DFT results

Al7Li (Fm-3m) by linear response in r2SCAN → r2SCAN electron-phonon coupling strength 0.41
F6SbTl (R-3) by r2SCAN+rVV10 → cell volume per atom 15.3 Å³/atom
CsO10Pb2Ta3 (Amm2) by r²SCAN → formation energy from the elements -2.62 eV atom⁻¹
SrV2O6 (C2/m) by DD-r2SCANH with spin-orbit coupling → calculated E_g 5.88 eV
As2Cu3KNa2 (R-3m) by r²SCAN → magnetization M 0.00 μB/atom
BSeF (Amm2), gap: HSE06, wavelength: 589, thickness: 500 by PBE with independent particles and HSE06's gap, at 589 nm → RI at 589 nm 1.84, birefringence Δn at 589 nm 0.791
Li2Sb (Cmcm) by the learned potential PET-MAD, at its own relaxed structure and not DFT's → equilibrium volume predicted by a machine-learned interatomic potential 19.82 Å³/atom, ML-potential energy of formation for structures optimised with the same potential -0.620 eV atom⁻¹, MLIP energy above competing phases (MLIP-relaxed structures) 53 meV per atom [expt.: Li2Sb (P-62c): volume 19.83 Å³/atom (diffraction)]
CaO4Rb2Sn (P2/m) by HSE → calculated E_g 3.57 eV
As2Ca2Cd (Cmc2_1) by r2SCAN+rVV10 (remark: without LO-TO splitting) → maximum zone-center phonon frequency (no LO-TO splitting) 248 cm^-1
FS2Y (Cmmm) by HSE → calculated E_g 0.95 eV
ThSi2-type Si2Y (I4_1/amd) by PBEsol with the coupling to phonons → Sommerfeld coefficient 5.15 mJ/(mol K²)
ZrGeO4 (I41md) by r²SCAN → formation energy from the elements -2.64 eV atom⁻¹
Ga3Na (I-4m2) by r²SCAN → crystal density 4.22 g/cm³, E_compound − E_competing phases 112 meV per atom, cohesive energy per atom 2.48 eV atom⁻¹, D(E_F) 0.24 per eV per atom
CuGeZr4 (I422) by r²SCAN → magnetization M 0.00 μB/atom
K2BaSiTe4 (I-42m) by r2SCAN+rVV10 → formation energy from the elements -1.10 eV atom⁻¹
LiNSn (R-3m) by r²SCAN → cell volume per atom 14.9 Å³/atom